HSE06 run on Fe7Cu [Fm-3m] finished: density of states within about 0.2 eV of the Fermi level = 0.541 states/eV per atom, spin polarisation near the Fermi level = -55.03 %, largest spin moment on one atom = 3.186 μB
PBEsol run on CrB-type NbB, +0.75% biaxial strain parallel to (001) finished: volume = 11.3 Å³/atom [experimental value: unstrained NbB (Cmcm): volume 11.39 Å³/atom (diffraction)]
PET-MAD-S 1.6 (machine-learned potential) run on tetragonal Sr2CaPBi [No. 123] finished: formation energy = -1.11 eV/atom
r²SCAN run on monoclinic In3Ga4P6As [No. 8] finished: volume = 22.8 Å³/atom
HISS run on Nb2Ru3Mo4 [P-3m1] finished: volume = 15.2 Å³/atom
PBEsol run on tetragonal TaCoNi2Al4 [No. 123] finished: formation energy = -0.41 eV/atom
PBEsol run on orthorhombic Mn2Ni4PtPd [No. 47], +2.25% biaxial strain parallel to (001) finished: volume = 12.3 Å³/atom
PET-OMat-S (machine-learned potential) run on monoclinic Na2GeBr3Cl2I [No. 8] finished: formation energy = -1.11 eV/atom